We ran r2SCAN on BCo2Ta (No. 14) and found that its largest atom-resolved magnetic moment is 1.21 μB, its magnetisation μ0M is 0.00 T, its absolute spin polarisation at the Fermi level is 0.00 % and its energy gain of the FM state over the most stable alternative spin configuration is -28 meV per magnetic atom.
We ran r²SCAN+U on H4Mn7O24P6 (No. 2) (remark: the magnetic order is undecided) and found that its largest atom-resolved magnetic moment is 4.30 μB, its magnetisation μ0M is 0.13 T and its energy gain of the FM state over the most stable alternative spin configuration is -5 meV per magnetic atom.
When Fe3Sn4 (No. 12) is calculated with r2SCAN, the largest atom-resolved magnetic moment is 2.66 μB, the magnetisation μ0M is 0.00 T, the absolute spin polarisation at the Fermi level is 0.00 % and the energy gain of the FM state over the most stable alternative spin configuration is -18.7 meV per magnetic atom.
We ran r2SCAN on Co5MnZn4 (No. 123) and found that its largest atom-resolved magnetic moment is 2.91 μB, its magnetisation μ0M is 0.33 T, its absolute spin polarisation at the Fermi level is 31 % and its energy gain of the FM state over the most stable alternative spin configuration is -52 meV per magnetic atom.
We ran r²SCAN+U on α-cobalt(II) metavanadate and found that its largest atom-resolved magnetic moment is 2.57 μB, its magnetisation μ0M is 0.00 T and its energy gain of the FM state over the most stable alternative spin configuration is -1 meV per magnetic atom. Experiment gives it an ordered moment of 4.77 μB (for Co, including a large orbital part, at 4 K, by neutron diffraction, on a powder) and a saturation moment per atom of 0.5 μB (powder, in a saturating field, 2 K, SQUID-VSM).
When CoMnO12V4 (No. 12) is calculated with r²SCAN+U (remark: the magnetic order is undecided), the largest atom-resolved magnetic moment is 4.10 μB, the magnetisation μ0M is 0.12 T and the energy gain of the FM state over the most stable alternative spin configuration is -1 meV per magnetic atom.
We ran r²SCAN+U on CrGeO4 (No. 109) and found that its largest atom-resolved magnetic moment is 1.84 μB, its magnetisation μ0M is 0.41 T, its absolute spin polarisation at the Fermi level is 100 % and its energy gain of the FM state over the most stable alternative spin configuration is 30 meV per magnetic atom.
When CuNi9O10 (No. 2) is calculated with r²SCAN+U (remark: the magnetic order is undecided), the largest atom-resolved magnetic moment is 1.66 μB and the magnetisation μ0M is 0.06 T.
We ran r2SCAN on CCo3Nb3 (No. 227) and found that its largest atom-resolved magnetic moment is 1.76 μB, its magnetisation μ0M is 0.56 T, its absolute spin polarisation at the Fermi level is 5 % and its energy gain of the FM state over the most stable alternative spin configuration is 53 meV per magnetic atom.
When O7V3Zn (No. 62) is calculated with r²SCAN+U, the largest atom-resolved magnetic moment is 0.73 μB, the magnetisation μ0M is 0.26 T and the energy gain of the FM state over the most stable alternative spin configuration is 1 meV per magnetic atom.
When CuFe (No. 123) is calculated with r2SCAN, the largest atom-resolved magnetic moment is 2.94 μB, the magnetisation μ0M is 1.43 T, the absolute spin polarisation at the Fermi level is 53 % and the energy gain of the FM state over the most stable alternative spin configuration is 74 meV per magnetic atom. Experimentally, Fe0.5Cu0.5 (alloy, Fm-3m) has an ordered moment of 2.35 μB (for Fe, low-temperature saturation magnetization). Experimentally, CuFe (alloy, Fm-3m) has a saturation moment per atom of 1.162 μB (0 K, saturation magnetization).
We ran r2SCAN on quadruple perovskite Cu3EuFe4O12 and found that its largest atom-resolved magnetic moment is 6.17 μB, its magnetisation μ0M is 0.46 T and its absolute spin polarisation at the Fermi level is 23 %.
We ran r2SCAN on AgCs2F4 (No. 64) and found that its largest atom-resolved magnetic moment is 0.56 μB, its magnetisation μ0M is 0.08 T and its energy gain of the FM state over the most stable alternative spin configuration is 13 meV per magnetic atom. In experiments on it, the saturation moment per atom is 0.1143 μB (K2NiF4-type layered perovskite, powder, 5 K, field-magnetization scan).
We ran r²SCAN+U+rVV10 on Ca2V3O8 (C2/m) (remark: the magnetic order is undecided) and found that its largest atom-resolved magnetic moment is 0.81 μB, its magnetisation μ0M is 0.23 T and its energy gain of the FM state over the most stable alternative spin configuration is 0.4 meV per magnetic atom.
We ran r2SCAN on NiSr6 (No. 62) and found that its largest atom-resolved magnetic moment is 0.13 μB, its magnetisation μ0M is 0.02 T and its absolute spin polarisation at the Fermi level is 7 %.
When Cr3AlB4 (Pmmm) is calculated with r2SCAN (remark: the magnetic order is undecided), the largest atom-resolved magnetic moment is 1.53 μB, the magnetisation μ0M is 0.00 T, the absolute spin polarisation at the Fermi level is 0.00 % and the energy gain of the FM state over the most stable alternative spin configuration is -1 meV per magnetic atom.